{"compound": "KLi6BiO6", "space_group": "R-3m", "method": "DFT-PBE", "a-axis length [Å]": 8.518, "c lattice constant [Å]": 7.378, "calculated density [g/cm3]": 4.144, "⟨dNN⟩ [Å]": 2.058, "observed": "a = 8.416, c = 7.294 Å (293 K, diffraction)"}
{"compound": "orthorhombic ordered Sn0.125Si0.375Ge0.5", "space_group": "Amm2", "system": "+2.4% [010] uniaxial strain", "method": "DFT-PBEsol", "average volume per atom [Å3/atom]": 23.3}
{"compound": "tetragonal Pb3S2Te", "space_group": "I4/mmm", "system": "-1.5% [001] uniaxial strain", "method": "DFT (LDA)", "a-axis length [Å]": 4.286, "c lattice constant [Å]": 17.75, "calculated density [g/cm3]": 8.284, "⟨dNN⟩ [Å]": 2.884, "minimum first-shell distance around Pb [Å]": 2.835, "longest Pb bond length in the first coordination shell [Å]": 3.104}
{"compound": "trigonal SnVS4", "space_group": "P-3m1", "method": "optB86b-vdW", "DOS near EF (about ±0.4 eV) [states/eV per atom]": 0.420, "spin polarisation in the vicinity of the Fermi level [%]": -20.60, "largest local spin magnetic moment μ_spin [Bohr magnetons]": 0.574}
{"compound": "cubic WS3", "space_group": "Pm-3m", "method": "optB88-vdW", "average volume per atom [Å3/atom]": 25.8}
{"compound": "monoclinic Cs2AuCuO2", "space_group": "C2/m", "method": "MACE-MPA-0 (machine-learned potential)", "bulk modulus B [GPa]": 18}
{"compound": "hexagonal MoWS2Te2", "space_group": "P-6m2", "system": "+1.5% biaxial strain parallel to (0001)", "method": "DFT (LDA)", "theoretical band gap [eV]": 0.00}
{"compound": "cubic MnCoAgSn", "space_group": "F-43m", "method": "DFT-PBEsol", "magnetization M [Bohr magnetons per atom]": 1.06}
{"compound": "orthorhombic TiVSi4", "space_group": "Amm2", "method": "DFT (LDA)", "average volume per atom [Å3/atom]": 13.1}
{"compound": "CSiO4", "space_group": "C2221", "method": "DFT-PBEsol", "average volume per atom [Å3/atom]": 10.1}
{"compound": "monoclinic GeO2", "space_group": "C2/c", "method": "PW91", "formation energy [eV atom⁻¹]": -1.56, "observed": "GeO2 (phase not stated): formation enthalpy -2.005 eV/atom (crystalline)"}
{"compound": "trigonal ReSTe", "space_group": "P-3m1", "system": "in the WSTe lattice", "method": "PBE+D3(BJ)", "DOS near EF (about ±0.2 eV) [states/eV per atom]": 0.702}
{"compound": "monoclinic MgZn2O3", "space_group": "Cm", "method": "MACE-MPA-0 (machine-learned potential)", "average volume per atom [Å3/atom]": 12.3}
{"compound": "monoclinic In6GaAlN8", "space_group": "Pm", "system": "-1.5% biaxial strain parallel to (001)", "method": "DFT-PBE", "average volume per atom [Å3/atom]": 14.5}
{"compound": "zinc-blende CdS", "method": "DFT-r2SCAN", "theoretical Eg^dir [eV]": 1.516, "observed": "band gap 2.4 eV (zincblende, 300 K, direct)"}
{"compound": "tetragonal FeGa2Te4", "space_group": "P-42m", "method": "SevenNet-0 (machine-learned potential)", "remark": "not the ground state", "formation energy [eV atom⁻¹]": -0.23}